Computed values

DFT (PBE) predicts that cesium oxide [R-3m, #166] (+3% uniaxial strain along [1-100]) has a calculated Eg (direct) of 0.945 eV. Measurements on unstrained Cs2O (R-3m) find a smallest direct gap of 2.2 eV (powder, 4.2 K, optical absorption).
DFT (PBEsol) predicts that Zn2Sn3O8 [P63mc, #186] (remark: doubtful) has an orientationally averaged effective hole mass (harmonic average) of 3.106 m_e.
WC gives CdIBr [P4/nmm, #129] (on the lattice of PbIBr) (remark: doubtful) a D(E) averaged from about 0.2 eV below to about 0.2 eV above EF of 0.186 states/eV per atom.
DFT (PBEsol) predicts that ScTaGe2Te2 [P4mm, #99] has a D(E) averaged from about 0.2 eV below to about 0.2 eV above EF of 0.273 states/eV per atom.